First-principles data

Compound  Space group  System  Method  Remark  Result  observed
Sc3Ni2  P-1, No. 2  -  r²SCAN, from the Fermi surface  -  average plasma frequency 1.77 eV  -
PdSbO4  I41md, No. 109  -  r2SCAN  -  net spin moment 0.2 μB/atom  -
Li2Mg4Zn3  P-3m1  -  r2SCAN  -  bulk modulus B0 48 GPa  -
GdCu3Al2  Cmmm, No. 65  -  r2SCAN  -  bulk modulus B0 112 GPa  -
Cu4Hg8Ga3RhS16  I-4, No. 82  -  r2SCAN  -  ρ 6.35 g/cc; energy above the lowest-energy combination of other phases 66 meV atom⁻¹; E_coh 2.90 eV per atom; DOS at the Fermi level 0.10 per eV per atom  -
Ir2Zn5  C2/c, No. 15  -  r2SCAN  -  ρ 12.06 g/cc; energy above the lowest-energy combination of other phases 54 meV atom⁻¹; E_coh 3.33 eV per atom; DOS at the Fermi level 0.20 per eV per atom  -
wolframite-type MgWO4  -  -  r2SCAN  -  average volume per atom 11 Å³ per atom  volume 10.98 Å³/atom (diffraction)
Cu11In9  P2/m, No. 10  -  RPBE  +0.97 eV and +0.61 eV on other faces  E_ads(COOH) − E_ads(HCOO) (RPBE) 0.701 eV  -
Cu2SnSeS2  Cmc21, No. 36  -  HSE06  -  calculated band gap Eg 0.6 eV  -
Ba2RuO3  Immm  -  r²SCAN+rVV10  -  average volume per atom 17 Å³ per atom  -
MgIr2Si  Fm-3m, No. 225  -  r2SCAN  -  Wulff shape elongation 1; flatness of the Wulff polyhedron 1; area fraction of the dominant facet family in the Wulff shape 100 %; average surface energy γ_avg of the Wulff particle 1.285 J m-2; nanoparticle formation energy (size 5 nm) -0.448 eV per atom; sphericity of the Wulff shape 0.91  -
Lu3Fe4Ge4  Immm, No. 71  -  r2SCAN  -  mean formation energy of a set of vacancies 1.60 eV  -
Ti8O2N3  C2/m, No. 12  -  r2SCAN  -  net spin moment 0.0 μB/atom  -
Fe2Ga3  P-3m1, No. 164  -  r2SCAN  the magnetic order is undecided  maximum local magnetic moment 2.45 Bohr magnetons; saturation magnetization 0.00 T; absolute spin polarisation at the Fermi level 0.00 %; ferromagnetic stabilization energy relative to the lowest competing magnetic order -1 meV per magnetic atom  -
SnTaO3  C2, No. 5  As interstitial (As_i)  the study of a defect (r²SCAN, against HSE06's band edges)  -  formation energy of the defect with the Fermi level at mid-gap, under growth conditions that favour it -0.34 eV; interstitial formation energy at mid-gap (elemental reference) -0.50 eV  -
anatase TiO2  I41/amd, No. 141  -  r²SCAN+U  -  modulus of rigidity (G) 62 GPa; modulus of elasticity in tension 170 GPa  TiO2 (phase not stated): shear modulus 111 GPa, Young's modulus 290 GPa (ceramic)
MgMn2(PO4)2  P21/c, No. 14  -  r²SCAN+U  -  maximum local magnetic moment 4.21 Bohr magnetons; saturation magnetization 0.00 T; ferromagnetic stabilization energy relative to the lowest competing magnetic order -13 meV per magnetic atom  -
PbBr4  P21/c, No. 14  -  r²SCAN+rVV10  -  average volume per atom 36 Å³ per atom  -
(105)-oriented Ti3Pd2 surface  P4/mmm, No. 123  -  r2SCAN  -  surface energy 1.8 J m-2  -
SrGeO4H2  I-42d  -  a search for surface states (r²SCAN)  -  calculated band gap narrowing due to unoccupied surface states 0.00 eV; calculated intrusion of filled surface bands into the bulk gap 0.67 eV; calculated portion of the bandgap spanned by surface states 0.67 eV  -
ordered Rb3Mg0.125Cd0.875I5  I-4m2, No. 119  -  HSEsol  -  ΔHf -1.3 eV per atom  -
Ba2MnO3  C2/c, No. 15  -  r²SCAN+U  -  OH adsorption free energy -0.19 eV  -
half-Heusler LaPtBi  -  -  r²SCAN+rVV10  -  net spin moment 0.0 μB/atom  -
(310)-oriented Cr3Si-type Mo3Si surface  -  -  r2SCAN  -  work function 4.3 eV  -